* Al₂NP (P3m1): PBE+D3(BJ) (remark: doubtful: it includes the strain energy of another functional's geometry) formation energy per atom -0.69 eV/atom
* paraguanajuatite (Bi₂Se₃), +2% isotropic strain within the (0001) plane: PET-OMat-S+D3(BJ) (machine-learned potential) (remark: without LO-TO splitting) top zone-centre optical mode 167 cm^-1 [experimental value: unstrained Bi2Se3 (rhombohedral tetradymite, R-3m): highest zone-centre phonon = 178.2 cm⁻¹ (single crystal, 10 K, Raman scattering)]
* WReP₄ (Cm): PBE cell volume per atom 14.7 Å3/atom
* BaAl₂PbO₆ (P4/mmm): MACE-MPA-0 (machine-learned potential) modulus of rigidity (Hill average) 50.18 GPa, Hill Young's modulus E_H 133.4 GPa, elastic constant C11 168.6 GPa, elastic constant C12 127.4 GPa, elastic constant C13 96.33 GPa, elastic constant C33 192.3 GPa
* Pb₂V₄O₉F₂ (C2/m): r²SCAN net magnetization 0.00 Bohr magnetons per atom
* HfWN₂ (P3̄m1): PBE DOS near E_F (about ±0.2 eV) 0.211 states/eV per atom, mean Fermi speed 4.269 10⁵ m/s
* NbOsO₄ (Cmmm): BLYP DOS near E_F (about ±0.2 eV) 0.543 states/eV per atom
* Cs₂MoNaF₆ (Fm3̄m): HSE06 maximum atom-resolved spin moment 1.768 Bohr magnetons
* AuPd₃ (R3̄m): PET-OMAD-S (machine-learned potential) cell volume per atom 15.1 Å3/atom
* CoAu2AgSn4 (P2/m): PBEsol DOS near E_F (about ±0.2 eV) 0.528 states/eV per atom, spin polarization near the Fermi level -6.78 %, maximum atom-resolved spin moment 0.335 Bohr magnetons
* EuCu3Si7 (R-3c): PBE+U cell volume per atom 15.8 Å3/atom
* HfTiSiGe (Pm): SevenNet-0 (machine-learned potential) lowest ω_opt(Γ) (< 0 if imaginary) 89.30 cm^-1
* 2H-SnS₂: PBE+D3 calculated band gap E_g 1.37 eV [experimental value: band gap = 2.28 eV (single crystal, p-type, halogen-free vapor transport, 5% excess sulfur)]
* TlBiBr₄ (Cmmm): revPBE direction-averaged hole mass m_h (harmonic mean) 0.515 m0
* ZnS (P6₃mc), starting from P63mc structure 1: MACE-MPA-0 (machine-learned potential) cell volume per atom 20.2 Å3/atom [experimental value: volume = 19.78 Å³/atom (16-layer polytype, diffraction)]
* TaMoS₂Se₂, two-dimensional crystal, under an in-plane biaxial strain of +2%: r²SCAN DOS near E_F (about ±0.2 eV) 0.344 states/eV per atom
* Chevrel-phase LiMo₆Se₈ (R3̄): GFN1-xTB (tight binding) DOS near E_F (about ±0.4 eV) 0.676 states/eV per atom
* Zr₂TiO₆ (P3̄m1), at 6 GPa: PBE calculated smallest direct gap 2.068 eV
* Fe₂RuPd (P4/mmm): PBEsol (remark: not the ground state) net magnetization 1.19 Bohr magnetons per atom
* perovskite-type RbNbO₃ (Amm2), -4.5% equibiaxial strain in (001), other strain components zero: r²SCAN calculated band gap E_g 2.50 eV
* Al₂TeSe, two-dimensional crystal, under an in-plane biaxial strain of +2%: PBE (remark: doubtful) electron affinity (EA) 3.71 eV
* VSnSe₄, two-dimensional crystal, uniaxial ΔL/L_0 = -2% along the in-plane direction orthogonal to a shortest lattice vector: PBEsol (remark: doubtful) net magnetization 0.10 Bohr magnetons per atom
* KThCuS₃ (Cmcm): r2SCAN+D4+SOC m_e* 1.02 m0
* MgCdSn2O6 (R3): PBE elastic constant C13 73.37 GPa, elastic constant C33 178.7 GPa, elastic constant C44 43.08 GPa, Poisson's ratio (Voigt–Reuss–Hill average) 0.313, v_L (polycrystal) 5.781 km s⁻¹, aggregate shear-wave velocity V_S 3.017 km s⁻¹